Formula; Space group; Case; Method; V/N [Å3/atom]; measured
cubic AlH6K2Li; -; -; DFT (PBEsol); 11; -
CsF4TlZn; I4mm; +3% [001] uniaxial strain; r2SCAN meta-GGA; 19; -
CdO3Sn; R3c; -; r2SCAN meta-GGA; 12; -
Hf2MoZr; P4/mmm; -; r2SCAN meta-GGA; 21; -
Ba2In2O5; P4/mmm; -; TM; 16; Ba2In2O5 (Ima2): volume 16.97 Å³/atom (diffraction)
AlBIn2N4; Amm2; -; PET-OMAD-S (machine-learned potential); 11; -
CuRhTi4; Cmmm; -; r2SCAN meta-GGA; 15; -
InRuZr2; P4/mmm; under an applied pressure of 4 GPa; WC; 19; -
F6NbZn; P312; -; DFT-LDA; 12; -
Au2InMgZr8; I4/mmm; -; HSE06 hybrid DFT; 22; -
Co4FeNi3; Im-3m; -; SevenNet-l3i5 (machine-learned potential); 11; -
4H-Ge; P63/mmc; -0.8% uniaxial strain along [11-20]; PET-OMat-S (machine-learned potential); 24; unstrained Ge (Fd-3m): volume 22.63 Å³/atom (diffraction)
AsCdLuS; R3m; -; AM05; 28; -
Ge3Si3Sn2; Amm2; -; DFT-LDA; 24; -
InP; -; -; PET-OMAD-S (machine-learned potential); 25; volume 25.27 Å³/atom (diffraction)
W4S5Se3; P3m1; at 1 GPa; HSE06+D3(BJ); 17; -